Calculations on AlCu in R-3m (uniaxial strain ε = +1.5% along [0001]) with GGA-PBE yield a mean density of states in a window of roughly ±0.2 eV centred on EF of 0.325 states/eV per atom, an average electron speed at the Fermi level of 9.369 10⁵ m/s and a strain energy of 1.850 meV per atom.

Calculations on Heusler MgNi2In in Fm-3m (-1.5% biaxial strain in the (001) plane) with GGA-PBE yield a Fermi-level density of states of 0.610 states/eV per atom, an average electron speed at the Fermi level of 5.795 10⁵ m/s, a strain energy of 1.241 meV per atom and an average in-plane normal stress (+ tensile, − compressive) of -0.925 GPa.

Calculations on Fe2OSeI2 in P4mm with rev-vdW-DF2 yield an average volume per atom of 20.7 Å^3/atom.

Calculations on PbSi2 in C2/m with PET-OMat-S (machine-learned potential) yield an average volume per atom of 26.4 Å^3/atom.

Calculations on NaCrSe2 in R-3m (-0.75% uniaxial strain along [1-100]) with GGA-PBEsol yield an average volume per atom of 20.1 Å^3/atom. In the lab, unstrained NaCrSe2 (R-3m) shows a volume of 20.34 Å³/atom (4 K, diffraction).

Calculations on Si2CO6 in C222 with GGA-PBE (remark: doubtful) yield a hole effective mass (harmonic mean over directions) of 2.507 m_e.

Calculations on ordered Mg0.5Zn0.5O in R-3m ((0001)-plane biaxial strain: -0.8%) with GGA-PBE (remark: without LO-TO splitting) yield a maximum zone-center phonon frequency (no LO-TO splitting) of 529 cm-1.

With r²SCAN, we obtain for YPb2NbO6 in P4/mmm (remark: doubtful) a hole effective mass (harmonic mean over directions) of 0.729 m_e.

Calculations on Ni5Zn4Ga in P4/m (uniaxial strain ε = -3.6% along [001]) with PET-OMat-S (machine-learned potential) yield an average volume per atom of 12.0 Å^3/atom.

With GGA-PBE, we obtain for HfOS in P2_13 a bulk modulus of 138 GPa.

With GGA-PBE, we obtain for Sn2GeSi5 in Pmm2 an average volume per atom of 24.4 Å^3/atom.

With revTPSS, we obtain for ordered AlP0.2As0.8 in R3m (biaxially strained by +1% in the (0001) plane, cell otherwise fixed) a hole effective mass (harmonic mean over directions) of 0.277 m_e, a strain energy of 2.531 meV per atom and an average in-plane normal stress (+ tensile, − compressive) of 1.794 GPa.

Calculations on GeSi2O6 in C222 (uniaxial [010] strain of +1.5%, laterally clamped) with HSEsol yield a calculated band gap of 6.04 eV.

Calculations on ZrNbO4 in P-4m2 (+1.5% biaxial strain in the (001) plane) with r²SCAN (remark: doubtful) yield a strain energy of 8.701 meV per atom.

Calculations on ordered In0.75Ga0.25N in P3m1 ((0001)-plane biaxial strain: +0.5%) with GGA-PBEsol yield a unit cell dimension a of 3.465 Å, a c of 11.20 Å, a ρ_calc of 6.703 g/cc, a mean nearest-neighbour distance of 2.076 Å, a minimum distance from Ga to its nearest neighbors of 1.930 Å and a longest center-to-vertex distance in the Ga coordination polyhedron of 2.074 Å.

With GGA-PBEsol, we obtain for Cd3Se2Te in P-3m1 an average volume per atom of 23.9 Å^3/atom.

Calculations on LuNi4Sn in F-43m (-1% biaxial strain in the (001) plane) with GGA-PBEsol yield a mean density of states in a window of roughly ±0.2 eV centred on EF of 0.834 states/eV per atom, a strain energy of 1.763 meV per atom and an average in-plane normal stress (+ tensile, − compressive) of -2.064 GPa.

Calculations on Sc2InN3 in P-3m1 with GGA-PBEsol yield a ΔEf of -1.33 eV/atom.

Calculations on TaWTi6C8 in P2/m (uniaxial strain ε = -0.75% along [010]) with MACE-MPA-0 (machine-learned potential) yield an average volume per atom of 10.3 Å^3/atom.

With GGA-PBEsol, we obtain for Zn2PI in R3m a hole effective mass (harmonic mean over directions) of 0.229 m_e, a G_VRH of 13.27 GPa, an E_VRH of 34.98 GPa, a c11 of 99.12 GPa and a c12 of 38.50 GPa.

With GGA-PBEsol, we obtain for GeSi3 in P-4m2 (-1.5% biaxial strain in the (100) plane) a strain energy of 5.769 meV per atom and an average in-plane normal stress (+ tensile, − compressive) of -2.996 GPa.

Calculations on TaTiN2 in P4/mmm ((001)-plane biaxial strain: +0.8%) with GGA-PBEsol yield a mean density of states in a window of roughly ±0.2 eV centred on EF of 0.414 states/eV per atom and an average electron speed at the Fermi level of 8.856 10⁵ m/s.

With LDA, we obtain for Y2AlBN4 in P3m1 (under 8 GPa pressure) a calculated minimum direct energy gap of 2.027 eV.

With LDA, we obtain for TaNb2CN2 in C2 ((100)-plane biaxial strain: +2.4%) an average in-plane normal stress (+ tensile, − compressive) of 14.21 GPa.